Computed values

| Formula | Space group | Case | Method | Calculated E_g [eV] | expt. |
|---|---|---|---|---|---|
| Ag1 Al2 Cu1 Te4 | C2 | - | r2SCAN | 1.6 | - |
| calcium diselenite | C2/c | - | vdW-DF | 3.3 | - |
| RuPt | P4/mmm | +1.12% shear strain between [001] and [100] | HSE06 | 0.0 | - |
| Ba2 H3 N3 Sr4 | C2/m | - | PBEsol | 1.7 | - |
| C1 Cl2 Lu2 | R-3m | pressurized to 3 GPa | B1WC | 1.8 | - |
| Au1 In5 Sc1 | P4/mmm | ε = -3% along [001], all other strain components zero | HSE06 | 0.0 | - |
| 4H-tin(IV) sulfide | P63mc | uniaxial strain ∥ [11-20]: +1% | DD-r²SCANH | 2.4 | unstrained SnS2 (4-layer polytype, P63mc): band gap 2.22 eV (optical absorption) |
| Nb1 O10 Sb1 Ta2 | Pm | - | PBEsol | 1.8 | - |
| B2 O7 Pb2 Si1 | P-421m | in the Ca2B2SiO7 lattice | DD-r²SCANH | 5.3 | - |
| trilithium arsenate | P-43n | biaxially strained by -3% in the (001) plane | HSE06 | 6.1 | - |
| Ir1 La1 Sn2 | Cmcm | in the LaIrGa2 lattice | PBEsol | 0.0 | - |
| La7 O12 Y1 | Pm | pressurized to 6 GPa | TPSS | 2.3 | - |
| In2 Rh1 | I4/mcm | - | HSE06 | 0.0 | - |
| Mo1 Ta2 W4 | R-3m | uniaxial strain ∥ [0001]: +2.4% | PBEsol | 0.0 | - |
| Cr | Im-3m | - | HSE06 | 0.0 | band gap 0 eV (a metal, no gap) |
| InAl3Sb3As | P3m1 | +2% biaxial strain in the (11-20) plane, other dimensions held | HSE06 | 0.2 | - |
| Ni8 P2 Sb1 | C2/m | - | HSE06 | 0.0 | - |
| Ag1 Ca4 N2 Sn1 | Amm2 | uniaxial strain ∥ [001]: -1.2% | r2SCAN | 0.0 | - |
| Ga1 N2 Sc1 | P-3m1 | - | M05 | 2.3 | - |
| Ag3 Bi1 Se4 | I-42m | biaxially strained by -1.2% in the (001) plane | HSE06 | 0.0 | - |
| LaNi2S4 | I41/a | spins ferromagnetic | HSE06 | 0.0 | - |
| Mg6 S1 Se1 Te4 | P3m1 | - | HSE06 | 2.7 | - |
| Bi4 Ge1 Sn1 Te8 | Cm | - | r²SCAN+rVV10 | 0.3 | - |
| C3 Si1 | Pmma | biaxially strained by +3% in the (001) plane | r²SCANh | 1.6 | - |
| As1 P1 Sr2 Zn1 | Cmc21 | - | LC-ωPBE | 5.8 | - |
| Ce1 F1 N1 | R-3m | under +5.4% shear between [1-100] and [0001] | HLE16 | 0.6 | - |
| Pb3 Si3 Sn2 | Amm2 | biaxially strained by +1.5% in the (001) plane | AM05 | 0.0 | - |
| Fe1 Pt3 Zn2 | P4/mmm | - | PBEsol+SOC | 0.0 | - |
| As3 Ga4 In1 P2 | Imm2 | - | HSE06 | 1.4 | - |
| C14H24Si2 | C2/m | - | PBEsol | 4.6 | - |
| C2H9N11O8 | C2/c | at 1 GPa | DD-r²SCANH | 6.2 | - |
| C8H8OS2 | P-1 | +1.5% biaxial strain parallel to (001), zero out-of-plane strain | LDA | 2.0 | - |